Calculated properties

When a (110)-oriented surface of BiAg$_{2}$SbSe$_{4}$ in Imma (5.7 Å thick layer) is calculated with HSE06, the calculated E$_{g}$ is 1.71 eV.
We ran HSE06 on La2Au2Ga in P4/mbm and found that its calculated E$_{g}$ is 0.00 eV.
When a (101)-oriented surface of Sn$_{3}$Y$_{5}$ in I4/mcm (10.8 Å thick layer) is calculated with HSE06, the calculated E$_{g}$ is 0.00 eV.
We ran HSE06 on Mg2Cd2S3Se in P4/mmm (remark: doubtful) and found that its calculated E$_{g}$ is 0.89 eV.
When a (110)-oriented surface of SnNiNb in F$\bar{4}$3m (6.3 Å thick layer) is calculated with HSE06, the calculated E$_{g}$ is 0.00 eV.
We ran vdW-DF on a (100)-oriented surface of SnNi$_{2}$Zr$_{2}$ in P4$_{2}$/mnm (7.0 Å thick layer) and found that its calculated E$_{g}$ is 0.00 eV.
Experimentally, NbRu3 (phase not stated) has a band gap of 0 eV (a metal, no gap). We ran HSE06 on NbRu3 in I4/mmm and found that its calculated E$_{g}$ is 0.00 eV.
We ran HISS on Cu$_{4}$PtPd$_{5}$ in P2/m and found that its calculated E$_{g}$ is 0.00 eV.
When BiSbSe$_{3}$ in Cm is calculated with N12-SX, the calculated E$_{g}$ is 0.83 eV.
As measured, GeS0.25Se0.75 (alloy, Pnma) has a band gap of 1.27 eV (nanostructure, diffuse reflectance). When ordered GeS$_{0.25}$Se$_{0.75}$ in P2$_{1}$/m is calculated with GW (G0W0 from r²SCAN), the calculated E$_{g}$ is 1.38 eV.
When NiRh$_{4}$Ir$_{4}$ in I4/mmm is calculated with LDA, the calculated E$_{g}$ is 0.00 eV.
We ran HSE06 on Au$_{4}$Pd$_{3}$ in Immm and found that its calculated E$_{g}$ is 0.00 eV.
When the (110) surface of RhPt2Zn3 in P4/mmm (10.7 Å film) is calculated with PBEsol, the calculated E$_{g}$ is 0.00 eV.
We ran PBEsol on a (10$\bar{1}$0)-oriented surface of TaAs in P6$_{3}$/mmc (17.3 Å thick layer) and found that its calculated E$_{g}$ is 0.00 eV.
Experimentally, bulk SnAu (B8_1, P63/mmc) has a band gap of 0 eV (a metal, no gap). When the (110) surface of SnAu in Pm-3m (12.3 Å film) is calculated with HSE06, the calculated E$_{g}$ is 0.00 eV.
When a (11$\bar{2}$0)-oriented surface of Ni$_{3}$CoFe$_{2}$ in P$\bar{3}$m1 (4.9 Å thick layer) is calculated with HSE06, the calculated E$_{g}$ is 0.00 eV.
We ran HSE06 on a (110)-oriented surface of B2 CdLu (7.7 Å thick layer) and found that its calculated E$_{g}$ is 0.00 eV.
We ran HISS on a (100)-cut slab of Pt$_{4}$Rh$_{4}$Ru (around 8 Å in thickness, indices relative to the ordered structure's axes, outermost Pt exchanged for Ni) and found that its calculated E$_{g}$ is 0.00 eV.
When NiCoB in Fdd2 is calculated with HSE06, the calculated E$_{g}$ is 0.00 eV.
We ran r2SCAN on AlHgZnBaGe in C2 and found that its calculated E$_{g}$ is 0.00 eV.
We ran HSE06 on a (11$\bar{2}$0)-oriented surface of AgTi$_{3}$S$_{6}$ in R$\bar{3}$ (11.7 Å thick layer) and found that its calculated E$_{g}$ is 0.00 eV.
We ran HSE06 on Rh$_{2}$IrTa$_{3}$ in P4/mmm and found that its calculated E$_{g}$ is 0.00 eV.
We ran HSEsol+SOC on AuSbTe in C2/m and found that its calculated E$_{g}$ is 0.00 eV.
When Ba2SeTe in P4/mmm is calculated with TASK, the calculated E$_{g}$ is 3.17 eV.
When a (001)-oriented surface of Pb$_{2}$SO$_{4}$F$_{2}$ in C2/c (8.2 Å thick layer) is calculated with r2SCAN, the calculated E$_{g}$ is 4.49 eV.
When a (110)-oriented surface of CoRh$_{4}$ in I4/m (8.3 Å thick layer) is calculated with PBEsol, the calculated E$_{g}$ is 0.00 eV.
We ran HISS on ZnHg$_{3}$Se$_{2}$Te$_{2}$ in R3m and found that its calculated E$_{g}$ is 0.16 eV.
We ran HISS on the (100) surface of Fe8Pt in I4/mmm (8.6 Å film) and found that its calculated E$_{g}$ is 0.00 eV.
When a (110) film of MgCu5 (about 10 Å thick ({311} on the underlying cubic axes), with Ag for the outermost Cu) is calculated with PBEsol, the calculated E$_{g}$ is 0.00 eV.
When the (110) surface of ScNbRuRh in F-43m (13.4 Å film) is calculated with vdW-DF-cx, the calculated E$_{g}$ is 0.00 eV.
We ran PBEsol on Ga$_{3}$Ni in P4$_{2}$/mnm and found that its calculated E$_{g}$ is 0.00 eV.
We ran HSE06 on Pd3CuGa2 in Ibam and found that its calculated E$_{g}$ is 0.00 eV.